First-principles data

| Formula | Symmetry | Case | Theory | Remark | Result | experimental value |
|---|---|---|---|---|---|---|
| trigonal Te | P3121 | (0001) surface, 10.0 Å film | r2SCAN meta-GGA | - | work function Φ 4.62 eV | Te (P3121): work function 4.8 eV (photoelectric) |
| InAlAsBi | P3m1 | - | DFT (PBE) | - | calculated HOMO-LUMO gap 0.000 eV; calculated largest eigenvalue gap in the neighborhood of the Fermi level 0.212 eV | - |
| MoCr3B4 | Amm2 | neutral Cr vacancy (site 1 of 2), 24-atom cell | DFT-LDA | - | electronic DOS in a window of about ±0.4 eV centered on the Fermi energy 0.574 states/eV per atom | - |
| VSiC₂ (112̄0) surface | R3m | 9.2 Å thick film | PET-OMat-S (machine-learned potential) | - | surface energy σ 2.10 J/m^2 | - |
| BaPb (010) surface | Cmcm | 6.5 Å thick film | PET-MAD-S 1.6 (machine-learned potential) | - | surface energy σ 0.28 J/m^2 | - |
| CrSiTe₃ | R3̄ | two-dimensional structure, 2L | HSEsol | doubtful: the step to a band edge, which was taken from another method's bands, may not hold here | calculated bandgap energy 0.93 eV | bulk CrSiTe3 (layered rhombohedral R-3): band gap 0.4 eV (single crystal, 300 K, UV-visible absorption) |
| TiO₂ | - | (100) surface slab, about 9 Å thick, with sulfur in place of the outermost oxygen | DFT (PBE) | - | IP 6.26 eV | - |
| SbSBr | Pnma | arsenic-on-sulfur substitution, substitution level 1/8 | PET-OMat-S (machine-learned potential) | doubtful: it includes the strain energy of another functional's geometry | substitution energy 1.32 eV | - |
| Pd4Si3Ge | R3 | - | DFT (PBE) | - | formation energy per atom -0.36 eV atom⁻¹ | - |
| ordered TaW₀.₅Mo₀.₅S₄ | Pmm2 | neutral molybdenum on the tantalum site (site 1 of 2), supercell of 24 atoms | DFT (PBE) | - | electronic DOS in a window of about ±0.4 eV centered on the Fermi energy 0.277 states/eV per atom | - |
| Mn₃Sn (0001) surface | P6₃/mmc | 8.5 Å thick film | DFT (PBEsol) | - | net magnetization 1.62 μB/atom | - |
| AlN | - | carbon-on-nitrogen substitution, substitution level 1/18 | DFT-LDA | - | substitution energy 5.65 eV | - |
| MgTa₂O₆ (001) surface | P4₂/mnm | 9.2 Å thick film | DFT (PBE) | - | IP 7.41 eV | - |
| ordered Ge₀.₂₅Si₀.₇₅C (010) surface | Cm | 5.7 Å thick film | DFT (PBE) | - | calculated min. direct gap 0.527 eV | - |
| rutile VO₂ (100) surface | - | 9.1 Å thick film | DFT (PBEsol) | - | surface energy σ 0.70 J/m^2 | - |
| CaCd3C4O12 | P-1 | - | r2SCAN meta-GGA | doubtful | directionally averaged hole effective mass (harmonic mean) 2.810 m₀ | - |